Computed values

With DFT (PBEsol), we obtain for Cd6S2Se3Te (space group Pm) (ε_[001] = +0.8%, uniaxial) (remark: doubtful: the gap is so narrow that the bands may be inverted) an average electron effective mass of 0.06 m_e.

With DFT (PBEsol), we obtain for Pr2Hf2O5S2 (space group I4/mmm) a mass density of 7.057 g cm⁻³, a mean nearest-neighbour distance of 2.257 angstrom, a lattice constant a of 3.947 angstrom, a lattice parameter c of 23.65 angstrom and a ⟨d_NN⟩ (Hf site, 5-fold coordination) of 2.025 angstrom.

Calculations on Cd5MgSTe5 (space group Pmm2) with M05 yield a computed E_gap of 2.65 eV.

Calculations on beta-tin(II) sulfide (space group Cmcm) (ε_[010] = -0.8%, uniaxial) with r2SCAN+rVV10 yield a longest center-to-vertex distance in the Sn coordination polyhedron of 2.893 angstrom and an average transverse strain of 0.078 %.

Calculations on FeNi8Cu2 (space group C2/m) with MACE-MPA-0 (machine-learned potential) (remark: without LO-TO splitting) yield a highest optical phonon frequency at Γ of 247 cm^-1.

Calculations on CdHg4Se5 (space group I-4) (-3% biaxial strain in the (001) plane) with DFT (PBEsol) yield a strain energy of 6.739 meV/atom and an average in-plane stress (tensile positive) of -1.246 GPa.

With r2SCAN+D3(BJ), we obtain for WMo2S2Se4 (space group Cm) ((001)-plane biaxial strain: -2.4%) a strain energy of 10.02 meV/atom and an average in-plane stress (tensile positive) of -3.519 GPa.

With DFT (r2SCAN), we obtain for MnZr3O (space group Cmcm) a mass density of 7.088 g cm⁻³, a mean nearest-neighbour distance of 2.375 angstrom, a lattice constant a of 3.295 angstrom, a b lattice parameter of 11.24 angstrom, a lattice parameter c of 8.721 angstrom and a ⟨d_NN⟩ (Mn site, 11-fold coordination) of 2.908 angstrom.

With HSE03, we obtain for titanium(III) oxyfluoride (space group P4_12_12) (lattice parameters set to VOF values) a largest local magnetic moment (spin contribution) of 0.726 μB.

With rev-vdW-DF2, we obtain for Cu3TaS3Te (space group R3m) (ε_[1-100] = +2%, uniaxial) (remark: doubtful) an average electron effective mass of 1.15 m_e.

With hybrid DFT (HSE06), we obtain for CaIn2Te4 (space group I422) a computed minimum vertical band gap of 1.695 eV and a directionally averaged hole effective mass (harmonic mean) of 0.274 m_e.

Calculations on Li2C2N2SeS (space group P1) (P1 order with 56% unlike pairs) with hybrid DFT (HSE06) yield a cell volume per atom of 22.2 Å3/atom.

Calculations on PbSn2ZnTe4 (space group P4mm) (at p = 2 GPa) with optB88-vdW yield a density of states within about 0.2 eV of the Fermi energy of 0.178 states/eV per atom.

Calculations on Ag2SnS2Te (space group Cmc2_1) with DFT-LDA (remark: doubtful: it includes the strain energy of another functional's geometry) yield a formation energy of -0.16 eV per atom.

Calculations on HfZr2Ni4As4 (space group Pm) with SevenNet-l3i5 (machine-learned potential) yield a frequency of the lowest Γ-point optical mode (negative values denote imaginary frequencies) of 68.72 cm^-1.

With HSE06+D3, we obtain for CHCl3 (space group P63) (at 8 GPa) a cell volume per atom of 15.1 Å3/atom.

With PET-OMat-S (machine-learned potential), we obtain for Ba2Sc2O5 (space group P4/mmm) a cell volume per atom of 16.1 Å3/atom.

With DFT (r2SCAN), we obtain for Ir7RhNi2 (space group P3m1) (ε_[0001] = +1.5%, uniaxial) a cell volume per atom of 13.6 Å3/atom.

Calculations on MnRh2WO8 (space group Cmmm) (biaxially strained by -3.6% in the (100) plane, cell otherwise fixed) with DFT (r2SCAN) yield a net spin moment of 0.26 μB per atom.

Calculations on Ga3SiCP2N (space group Pm) with DFT (r2SCAN) yield a formation energy of -0.26 eV per atom.

Calculations on Fe2PtCu2Ni2 (space group C2/m) with EAM (force field) (remark: without LO-TO splitting) yield a highest optical phonon frequency at Γ of 278 cm^-1.

Calculations on FeCu4S5 (space group I-4) with BEEF-vdW yield a density of states within about 0.2 eV of the Fermi energy of 0.669 states/eV per atom, a spin polarisation in the vicinity of the Fermi level of 39.73 % and a largest local magnetic moment (spin contribution) of 2.680 μB.

Calculations on K5AgO2Se (space group P4/mmm) with HISS (remark: doubtful) yield an average electron effective mass of 1.12 m_e.

With evGW0@r2SCAN, we obtain for InAl4N2P3 (space group R3m) ((0001)-plane biaxial strain: +2%) a computed E_gap of 1.05 eV.

With OFR2, we obtain for NiVGe (space group I4/mmm) a density of states within about 0.2 eV of the Fermi energy of 0.990 states/eV per atom.

With SevenNet-l3i5 (machine-learned potential), we obtain for BaAsO3 (space group Fm-3m) a frequency of the lowest Γ-point optical mode (negative values denote imaginary frequencies) of -223.8 cm^-1.

Calculations on B1 titanium monocarbide with GFN1-xTB (tight binding) yield a cell volume per atom of 9.8 Å3/atom. Measurements on it find a volume of 10.13 Å³/atom (diffraction).

With r2SCAN+SOC, we obtain for LuAgMo2O8 (space group P-3m1) (at p = 10 GPa) (remark: doubtful) a directionally averaged hole effective mass (harmonic mean) of 4.128 m_e.

With DFT-LDA, we obtain for CO2 (space group P42/mnm) an average electron effective mass of 1.60 m_e.

Calculations on Sc3Au2Cu (space group P-3m1) with hybrid DFT (HSE06) yield a computed E_gap of 0.00 eV.

With DFT (PBEsol), we obtain for MgZnSeTe (space group Cc) a formation energy of -0.75 eV per atom.

Calculations on ordered Hf0.75Ti0.25O2 (space group Pmmm) with DFT (r2SCAN) yield a lattice constant a of 3.532 angstrom, a b lattice parameter of 4.981 angstrom, a lattice parameter c of 7.025 angstrom, a mass density of 9.558 g cm⁻³, a mean nearest-neighbour distance of 2.132 angstrom and a shortest Ti–X distance (X in the first shell) of 2.105 angstrom.